First-principles data

cubic VCr3 (space group Fm-3m, cubic) / DFT-PBEsol / DOS within ~0.4 eV of EF 0.596 states/eV per atom / G_Hill 107.9 GPa / VRH-averaged elastic modulus E 284.6 GPa / maximum phonon frequency at Γ (simulation cell) 333.0 cm⁻¹ / Poisson's ratio from the Hill-averaged bulk and shear moduli 0.319 / longitudinal wave speed cL in a polycrystal 7.366 km s⁻¹
zinc-blende SiGe, (001)-plane biaxial strain: -0.5% / GFN1-xTB (tight binding) / V/N 23.0 Å³ per atom
trigonal Al2PAs (space group P3m1, trigonal), (11-20)-plane biaxial strain: -1.2% / DFT-r2SCAN / me* 0.32 m_e
cubic BAs (space group F-43m, cubic), (001)-plane biaxial strain: +1.5% / DFT-PBEsol / V/N 13.9 Å³ per atom [observed: unstrained BAs (F-43m): volume 13.63 Å³/atom (diffraction)]
defect chalcopyrite ZnGa2S4 / DFT-PBEsol / V/N 20.4 Å³ per atom
tetragonal Sr4H4BrCl3 (space group I4mm, tetragonal) / PET-OMAD-S (machine-learned potential) / incompressibility 40 GPa
rock-salt BaTe (space group Fm-3m), -0.75% uniaxial strain along [110] / rSCAN (remark: doubtful) / me* 0.37 m_e
fcc Ti / DFT-PBEsol / mass per unit volume 4.793 g/cm^3 / mean distance to the closest neighbouring atom 2.862 Å / cell parameter a 4.048 Å / average distance from the Ti site to its 12 nearest neighbors 2.862 Å [observed: Ti (fcc, Fm-3m): a = 4.116 Å (film, nanostructure, nanocrystalline, ECR plasma sputtered on NaCl, X-ray and electron diffraction); Ti (phase not stated): density 4510 kg/m³ (100 K)]
white tin (Sn) / DFT-PBEsol (remark: without LO-TO splitting) / highest phonon wavenumber at q = 0 (without LO–TO splitting) 133 cm⁻¹ [observed: highest zone-centre phonon 132.5 cm⁻¹ (β-Sn, Γ5 mode, neutron scattering)]
NiCuAl (space group P3m1) / DFT-r2SCAN / DOS within ~0.2 eV of EF 0.508 states/eV per atom / average Fermi velocity 5.108 10⁵ m/s / G_Hill 59.69 GPa / VRH-averaged elastic modulus E 158.4 GPa / stiffness matrix element C11 239.0 GPa / stiffness matrix element C12 108.4 GPa
rhombohedral AgNCO (space group R3m, rhombohedral), lattice fixed to that of NaNCO / DFT-PBEsol / me* 0.69 m_e
ZrO2 (space group P42/nmc), at 7.5 GPa / DFT-PBE / V/N 11.1 Å³ per atom [observed: ZrO2 (P42/nmc) at ambient pressure: volume 11.13 Å³/atom (diffraction)]
trigonal HfTaCN (space group P3m1, trigonal) / PET-OMat-S (machine-learned potential) / E_form -1.12 eV per atom
trigonal HfSiC2 (space group P3m1, trigonal), +2% strain applied along the [1-100] axis / DFT (LDA) / V/N 12.8 Å³ per atom
Nowotny–Juza LiCdP / DFT-PBEsol / mass per unit volume 4.531 g/cm^3 / mean distance to the closest neighbouring atom 2.615 Å / cell parameter a 6.040 Å / average distance from the Cd site to its 4 nearest neighbors 2.615 Å [observed: a = 6.087 Å (MgAgAs type)]
C54 TiSi2 (space group Fddd), -1.5% uniaxial strain along [010] / DFT-PBEsol / DOS within ~0.2 eV of EF 0.361 states/eV per atom / free-carrier plasma energy averaged over all directions 5.183 eV / direction-averaged resistivity scaling figure of merit (ρ0λ) 12.05 10⁻¹⁶ Ω m² / E_strain 3.415 meV/atom / applied uniaxial stress (σ > 0 for tension) -5.327 GPa [observed: unstrained TiSi2 (Fddd): plasma energy 4.2 eV (Drude fit to optical constants)]
Na3LiH4 (space group Pm-3m) / DFT-PBE (remark: doubtful: the cell and its end members may not have kept one structure) / mixing enthalpy with respect to Fm-3m LiH and Fm-3m NaH 43.89 meV/atom
trigonal Hf3CN2 (space group P-3m1, trigonal) / DFT-PBEsol / V/N 11.7 Å³ per atom
Pb2SnSe2Te (space group I4/mmm) / DFT (LDA) / G_Hill 29.82 GPa / VRH-averaged elastic modulus E 75.68 GPa / stiffness matrix element C11 93.36 GPa / stiffness matrix element C12 59.89 GPa / stiffness matrix element C13 9.23 GPa / stiffness matrix element C33 148.2 GPa
cubic Ga3Pt (space group Pm-3n, cubic), lattice fixed to that of Ti3Pt / DFT (LDA) / DOS within ~0.2 eV of EF 0.379 states/eV per atom
rhombohedral AlBNAs (space group R3m, rhombohedral), -2% strain applied along the [0001] axis / DFT-PBEsol / G_Hill 104.6 GPa / VRH-averaged elastic modulus E 258.3 GPa / stiffness matrix element C11 342.4 GPa / stiffness matrix element C12 74.98 GPa / stiffness matrix element C13 62.45 GPa
chalcopyrite-type LiPN2, +2% strain applied along the [100] axis / DFT-PBEsol / longitudinal wave speed cL in a polycrystal 9.472 km s⁻¹ / aggregate shear-wave velocity VS 5.776 km s⁻¹ / Debye temperature (elastic) 900.2 K
tetragonal Ga2AlAs3 (space group I-4m2, tetragonal), +2.25% axial strain along [100] at fixed cross-section / DFT-r2SCAN / me* 0.07 m_e
rock-salt LiCl, (001)-plane biaxial strain: +1.2% / DFT-PBEsol / min. optical phonon freq. at Γ (imag. as negative) 181.8 cm⁻¹
Ruddlesden-Popper Sr2TiO4 (space group I4/mmm), -3% biaxial strain in the (001) plane / DFT-PBEsol / out-of-plane strain normal to (001) 2.080 %
trigonal ScAlGaN3 (space group P3m1, trigonal) / DFT-PBEsol / mass per unit volume 5.272 g/cm^3 / mean distance to the closest neighbouring atom 2.106 Å / cell parameter a 3.022 Å / lattice parameter c 7.315 Å / average distance from the Al site to its 6 nearest neighbors 2.081 Å
trigonal WAlN2 (space group P3m1, trigonal) / DFT-r2SCAN / mass per unit volume 8.963 g/cm^3 / mean distance to the closest neighbouring atom 1.894 Å / cell parameter a 2.976 Å / lattice parameter c 5.770 Å / average distance from the Al site to its 4 nearest neighbors 1.846 Å
cubic Li8I7Cl (space group Fm-3m, cubic) / SevenNet-0 (machine-learned potential) / E_form -1.36 eV per atom
GeSnSSe (space group R3m) / DFT (LDA) / E_form -0.35 eV per atom
rhombohedral Al4C3 (space group R-3m, rhombohedral), at a pressure of 12 GPa / DFT-PBEsol / V/N 10.8 Å³ per atom [observed: Al4C3 (R-3m) at ambient pressure: volume 11.42 Å³/atom (diffraction)]
tetragonal TiGe3 (space group I4/mmm, tetragonal) / DFT-PBEsol / V/N 16.5 Å³ per atom
zinc-blende InP, +0.75% strain applied along the [001] axis / DFT (LDA) / V/N 24.7 Å³ per atom [observed: unstrained InP (F-43m): volume 25.27 Å³/atom (diffraction)]